Within HSE06, double perovskite Ca<sub>3</sub>WO<sub>6</sub> is found to have a lattice parameter a of 5.532 angstrom, a b-axis length of 5.807 angstrom, a c-axis length of 9.714 angstrom and an angle β between lattice vectors a and c of 124.50 degrees. Experimentally, it has a = 5.54, b = 5.79 Å (powder XRD, on the paper's own axes).

Within optB88-vdW, rhombohedral LaAlO3 [R-3c] is found to have a calculated band gap of 4.0 eV. Experiment gives LaAlO3 (R-3c) a band gap of 5.6 eV (perovskite).

Within HSE06+D3, anatase TiO<sub>2</sub> is found to have a heat of formation of -3.2 eV atom⁻¹. In the lab, it shows a formation enthalpy of -223 kcal/mol (anatase).

CaCuP<sub>2</sub>O<sub>7</sub> [P2<sub>1</sub>/c, No. 14] was studied in r²SCANh, where its heat of formation equals -2.5 eV atom⁻¹.

Within r²SCAN, MnPS<sub>3</sub> [C2/m, No. 12] is found to have a heat of formation of -0.7 eV atom⁻¹.

rock-salt EuTe [Fm-3m] was studied in BLYP, where its P-wave velocity equals 3.05 km/s, its transverse sound velocity v<sub>t</sub> equals 1.86 km/s and its Debye temperature equals 180 K. When it is measured, the Debye temperature is 140 K (calorimetric, specific heat).

KAl<sub>3</sub>(SO<sub>4</sub>)<sub>2</sub>(OH)<sub>6</sub> [R-3m, No. 166] was studied in rVV10, where its heat of formation equals -1.9 eV atom⁻¹. In the lab, it shows a formation enthalpy of -5169.7 kJ/mol (298.15 K).

ZnB₁₂O₁₄(OH)₁₀ [P2₁/c, #14] was studied in r²SCANh, where its heat of formation equals -2.1 eV atom⁻¹.